DFT results

Q: What does r2SCAN give for Sc3Rh2Zn (P4/mmm, no. 123)?
A: The lowest ω_opt(Γ) (< 0 if imaginary) is 93.74 cm^-1.

Q: What does PBEsol+SOC give for VTiMo2Te8 (Pmm2, no. 25)?
A: The N(E) within ~0.4 eV of EF is 0.682 states/eV per atom, the maximum spin magnetic moment on a single atom is 0.590 μB and the largest magnitude of the atomic orbital moment μL is 0.030 μB.

Task: estimate the PET-MAD-S 1.6 (machine-learned potential) result for In4GaN3As2 (R3m, no. 160).
Answer: average volume per atom 19.2 A^3/atom

Task: estimate the HSE12s result for Ge3C (P-3m1, no. 164).
Answer: Debye temperature ΘD from the average sound velocity 447.4 K

Q: What does BEEF-vdW give for LaTaNbRu3 (I4/mmm, no. 139)?
A: The N(E) within ~0.4 eV of EF is 0.694 states/eV per atom.

Q: What does r2SCAN+SOC give for LaRu2Si2N (I4/mmm, no. 139) (under uniaxial strain of +1.5% in the [110] direction)?
A: The N(E) within ~0.2 eV of EF is 0.220 states/eV per atom, the E_strain is 2.052 meV/atom and the axial stress under uniaxial loading (tensile positive) is 2.809 GPa.

Task: estimate the r2SCAN result for SrAg4Sb2 (R-3m).
Answer: E_f -0.36 eV/atom

Q: What does OFR2 give for LaYMn2Co2As4 (C222, no. 21) (lattice fixed to that of LaYMn2Co2P4)?
A: The N(E) within ~0.2 eV of EF is 0.484 states/eV per atom.

Q: What does PET-OMat-S (machine-learned potential) give for SrPbCu2Sb2 (P-3m1, no. 164)?
A: The average volume per atom is 25.8 A^3/atom.

Experimentally, BP (F-43m) has a smallest direct gap of 4.25 eV (film, photo- and electroreflectance).
Task: estimate the HSE06 result for cubic boron phosphide (under uniaxial strain of +1% in the [110] direction).
Answer: calculated lowest direct band-gap energy E_dir 4.211 eV

Task: estimate the LDA result for Ag4TeSe (P4mm).
Answer: E_f 0.05 eV/atom

Q: What does optB86b-vdW give for Ir4Cu3 (R3) (at 10 GPa)?
A: The average volume per atom is 12.9 A^3/atom.

Q: What does r2SCAN give for Al2TaNbO8 (Immm, no. 71)?
A: The calculated bandgap energy is 2.08 eV.

Task: estimate the PBEsol result for W2CrFe (Fm-3m).
Answer: E_f 0.13 eV/atom

Task: estimate the GAM result for Cd2GeSiN4 (I-4, no. 82).
Answer: average volume per atom 13.0 A^3/atom

Task: estimate the PBEsol result for Hf2Au3Rh (P4mm, no. 99).
Answer: lowest ω_opt(Γ) (< 0 if imaginary) 71.01 cm^-1